MgHgZn2 (space group Fm-3m)
functional: PET-OMat-S (machine-learned potential)
formation enthalpy: 0.06 eV/atom

ordered Mg0.25Cd0.5Zn0.25O (space group P3m1)
functional: SevenNet-0 (machine-learned potential)
remark: without LO-TO splitting
maximum zone-center phonon frequency (no LO-TO splitting): 541 cm-1

zinc (space group P6/mmm)
functional: PBE
remark: without LO-TO splitting
maximum zone-center phonon frequency (no LO-TO splitting): 182 cm-1
measured: Zn (hcp, P63/mmc): highest zone-centre phonon = 4.57 THz (80 K, Γ3+ mode)

anatase titanium dioxide (space group I41/amd), uniaxial [001] strain of -1%
functional: revPBE
lowest zone-center optical phonon frequency (negative if imaginary): 85.13 cm-1

PtNi3Ge2Si2 (space group Pm), uniaxial [001] strain of -1.5%
functional: PBE
a-axis lattice constant: 5.375 angstrom
cell length b: 3.508 angstrom
length of lattice vector c: 5.833 angstrom
D_calc: 8.644 g/cm³
nearest-neighbor distance averaged over all atoms: 2.355 angstrom
minimum first-shell distance around Ni: 2.321 angstrom

beta-silicon nitride, +1% biaxial strain parallel to (10-10)
functional: GFN1-xTB (tight binding)
atomic volume: 11.5 Å3/atom
measured: unstrained Si3N4 (P63/m): volume = 10.42 Å³/atom (diffraction)

antifluorite dicalcium germanide, under biaxial strain of +4.5% in the (001) plane, other dimensions fixed
functional: PBE
strain-induced change in total energy: 32.50 meV/atom
average in-plane normal stress (+ tensile, − compressive): 3.478 GPa

BiScAl2O6 (space group R3)
functional: SevenNet-0 (machine-learned potential)
atomic volume: 10.7 Å3/atom

ZnFePBr, freestanding sheet
functional: LDA
remark: not the ground state
magnetic moment: 0.73 μ_B/atom

BaPt2Se3 (space group P41212), lattice fixed to that of BaPt2S3
functional: PBE
theoretical min. direct gap: 1.192 eV

W6PtAl (space group Pm-3), +1.5% biaxial strain parallel to (001)
functional: r2SCAN
electronic density of states near the Fermi level (within about 0.2 eV): 0.411 states/eV per atom

CsPbHBr2 (space group P4/mmm)
functional: LDA
remark: without LO-TO splitting
maximum zone-center phonon frequency (no LO-TO splitting): 109 cm-1

WTiC (space group Pna21), under biaxial strain of +1.5% in the (001) plane, other dimensions fixed
functional: MACE-MPA-0 (machine-learned potential)
strain-induced change in total energy: 11.14 meV/atom
average in-plane normal stress (+ tensile, − compressive): 9.010 GPa

bismuth (space group P4/nmm), at a pressure of 3 GPa
functional: PET-OMat-S (machine-learned potential)
lowest zone-center optical phonon frequency (negative if imaginary): 57.84 cm-1

ordered PbGe0.5Sn0.5 (space group P3m1)
functional: r2SCAN
formation enthalpy: 0.24 eV/atom

magnesium titanate (space group P4mm)
functional: GW (G0W0@PBE)
theoretical electronic band gap: 4.52 eV
measured: MgTiO3 (R-3): band gap = 3.7 eV (298 K)

ordered Zr0.375Ti0.625Si (space group Pmm2), at a pressure of 4 GPa
functional: PBE
a-axis lattice constant: 3.693 angstrom
cell length b: 7.532 angstrom
length of lattice vector c: 8.987 angstrom
D_calc: 4.900 g/cm³
nearest-neighbor distance averaged over all atoms: 2.638 angstrom
minimum first-shell distance around Si: 2.586 angstrom

ordered Tl3Si0.5Ge0.5F7 (space group Cmmm), +1.2% biaxial strain parallel to (100)
functional: r2SCAN
atomic volume: 17.0 Å3/atom

BaCdPF (space group P4/nmm)
functional: B3LYP
theoretical electronic band gap: 2.31 eV

AuO2 (space group Fmmm), +3% biaxial strain in the (001) plane, other dimensions held
functional: r2SCAN+rVV10
electronic density of states near the Fermi level (within about 0.2 eV): 0.800 states/eV per atom
average band velocity magnitude at EF: 2.447 10⁵ m/s
strain-induced change in total energy: 17.48 meV/atom
average in-plane normal stress (+ tensile, − compressive): 5.997 GPa

rutile GeO2 (space group P42/mnm), +2% biaxial strain in the (100) plane
functional: RPBE+D3
theoretical electronic band gap: 0.82 eV
measured: unstrained GeO2 (rutile, P42/mnm): band gap = 4.68 eV

Fe4Co3Ni (space group Pmm2), -1% biaxial strain in the (010) plane
functional: PBEsol
atomic volume: 10.7 Å3/atom

SiGe (space group P63mc), on the lattice of SiSn
functional: PBE
bulk elastic modulus: 17 GPa

Co3PdB2 (space group Fmm2)
functional: r2SCAN
remark: doubtful: it includes the strain energy of another functional's geometry
formation enthalpy: -0.04 eV/atom